compound  space group  system  functional  remark  volume [Å³ per atom]  experiment
tetragonal Li5HCl4  I4/mmm  -  DFT (r2SCAN)  -  15  -
orthorhombic MnFeCo20Cu2  Amm2  -  DFT (r2SCAN)  doubtful  11  -
rhombohedral CoNiAl5  R3m  -  DFT (r2SCAN)  -  14  -
tetragonal MoRhNi2  P4/mmm  -  hybrid DFT (HSE06)  -  12  -
hexagonal NbAuAl  P6_3/mmc  -  MS1  -  16  -
tetragonal Tl2AsBi  I-42d  -2.4% equibiaxial strain in (110)  DFT (r2SCAN)  -  35  -
hexagonal BaS  P6_3/mmc  -  DFT (LDA)  -  31  BaS (Fm-3m): volume 32.58 Å³/atom (diffraction)
rhombohedral CaY3In8  R3m  -  PET-OMAD-S (machine-learned potential)  -  25  -
monoclinic SrLaAgSe3  C2/m  +1.5% equibiaxial strain in (010)  DFT-PBEsol  -  27  -
orthorhombic YGeSi  Cmcm  -  WC  -  20  -
Ta2TiSiC4  P3m1  -  r²SCAN+SOC  -  13  -
orthorhombic ordered Sn0.5Ge0.5  Pmma  -  MS2  -  28  -
tetragonal GeSi4C4Sn  I-4  -  r²SCAN+D3(BJ)  -  13  -
monoclinic SrAuBiSe3  P2_1/m  -  PET-OMat-S (machine-learned potential)  -  27  -
orthorhombic Ir6NiRu  Cmmm  -  DFT (r2SCAN)  -  14  -
rhombohedral Cd7SSe4Te2  R-3m  -  DFT-PBEsol  -  23  -
cubic Ta7Ir  Pm-3  -  M06-SX  -  18  -
hexagonal PdS  P6_3/mmc  +2% equibiaxial strain in (0001)  DFT (LDA)  -  16  unstrained PdS (P42/m): volume 17.07 Å³/atom (diffraction)
rhombohedral ordered SnSe0.2Te0.8  R-3m  -  DFT-PBEsol  -  30  -
orthorhombic BaSrAu3Pb4As  Pmm2  -  DFT (LDA)  -  27  -
rhombohedral Cs2Rb2KCuBi2  R-3m  -  MACE-MPA-0 (machine-learned potential)  -  44  -
Mg2PbHg4Se7  R3m  at 2 GPa  SG4  -  28  -
monoclinic HfZrI4Cl2  C2  +2% equibiaxial strain in (001)  optB88-vdW  -  34  -
rhombohedral PbSi7C3Ge5  R3m  under an applied pressure of 4 GPa  hybrid DFT (HSE06)  -  17  -
hexagonal Ti4InSn  P-6m2  -  vdW-DF3-opt1  -  18  -
rhombohedral Ni2VTaO6  R3  -  DFT-PBEsol  -  10  -
triclinic PtS2Cl6  P-1  under an applied pressure of 1 GPa  PET-OMat-S+D3(BJ) (machine-learned potential)  -  24  -
Mn2N  Pbcn  no spin  DFT (r2SCAN)  -  9  -
stannite Cu2CdSiTe4  I-42m  -1.2% biaxial strain in the (110) plane  DFT-PBEsol  -  27  -
LuS2  C2/m  -  DFT-PBEsol  -  21  -
La4SnPbGe4  P4/m  -  DFT (r2SCAN)  -  27  -
orthorhombic Sb2Te3  Fmm2  -  rev-vdW-DF2  -  34  Sb2Te3 (R-3m): volume 31.97 Å³/atom (302 K, diffraction)